DFT results

compound; space group; system; experimental value; functional; mean atomic volume [A^3/atom]
BeSiP2; No. 33; -; -; PBEsol; 16.5
Cs2SeI4; No. 139; biaxial ε_∥ = +2.4%, (001) plane; -; CHGNet 0.3.0+D3(BJ) (machine-learned potential); 50.5
Pd6TaMg; No. 123; -; -; SG4; 14.9
Hg2STe; No. 156; -; -; PET-OMAD-S (machine-learned potential); 29.8
Tl2PBi; No. 122; -; -; r2SCAN+SOC; 33.7
Bi2YLaO4Se2; No. 38; -; -; r2SCAN; 18.8
SiC; No. 136; biaxial ε_∥ = +1.6%, (001) plane; unstrained SiC (R3m): volume = 10.36 Å³/atom (diffraction); GFN1-xTB (tight binding); 12.1
Pb4CGe3; No. 38; -; -; PET-OMAD-S (machine-learned potential); 30.1